Calculated properties

Pb2ZrSnO6 (Fm-3m), at 7.5 GPa by PET-MAD-S 1.6 (machine-learned potential) -> volume 13 Å³/atom
Zr3Mo2N5 (R-3m), -1.5% biaxial strain in the (0001) plane by GGA-PBEsol -> volume 11 Å³/atom
GaAlN2 (P2/m) by GGA-PBEsol -> volume 12 Å³/atom
Au2AgSb (P-6m2) by PET-OMat-S (machine-learned potential) -> volume 22 Å³/atom
Ga4PAs3 (P3m1) by GFN1-xTB (tight binding) -> volume 24 Å³/atom
YScTa2O8 (P2), +1.5% biaxial strain in the (001) plane by LDA -> volume 11 Å³/atom
KLaSn2O6 (P4/mmm), at 2.5 GPa by CHGNet 0.3.0 (machine-learned potential) -> volume 14 Å³/atom
SiGe15 (P3m1) by r²SCAN -> volume 23 Å³/atom
Ca2NBr (R-3m) by PBE+D3(BJ) -> volume 20 Å³/atom
ω-Ti by spline MEAM (force field) -> volume 17 Å³/atom; vs experimental value: Ti (P63/mmc): volume = 17.64 Å³/atom (diffraction)
AlNbRu2 (P4/mmm) by r²SCAN -> volume 15 Å³/atom; vs experimental value: AlNbRu2 (Fm-3m): volume = 14.43 Å³/atom (diffraction)
TaNbC (P2/m) by GGA-PBEsol -> volume 14 Å³/atom
Co3Cu3Ni2 (Pmm2) by PET-OMat-S (machine-learned potential) -> volume 11 Å³/atom
SnSiGe2 (P3m1), +2.4% uniaxial strain along [11-20] by r²SCAN -> volume 25 Å³/atom
AlVO4 (P-42_1m) by MACE-MPA-0 (machine-learned potential) -> volume 10 Å³/atom
α-NaCoO2, -3% uniaxial strain along [0001] by PET-MAD-S 1.6 (machine-learned potential) -> volume 9 Å³/atom
GeSiN2O (Cm) by GGA-PBEsol -> volume 13 Å³/atom
ScCdInO4 (R3m), at 12 GPa by PET-MAD-S 1.6 (machine-learned potential) -> volume 13 Å³/atom
Cd4SSe2Te (P3m1), +2% biaxial strain in the (0001) plane by GGA-PBEsol -> volume 29 Å³/atom
Si, at 1.5 GPa by PET-OMAD-S (machine-learned potential) -> volume 20 Å³/atom; vs experimental value: Si (Fd-3m) at ambient pressure: volume = 20.02 Å³/atom (298 K, diffraction)
MgZnSeTe (Pmm2), +1.5% biaxial strain in the (001) plane by PET-OMat-S (machine-learned potential) -> volume 29 Å³/atom
rock-salt LaN (Fm-3m) by GGA-PBE -> volume 19 Å³/atom; vs experimental value: volume = 18.50 Å³/atom (diffraction)
InTaSe4 (P-6m2), at 0.5 GPa by optB88-vdW -> volume 24 Å³/atom
W2SeTe3 (P3m1) by PBE+D3(BJ) -> volume 23 Å³/atom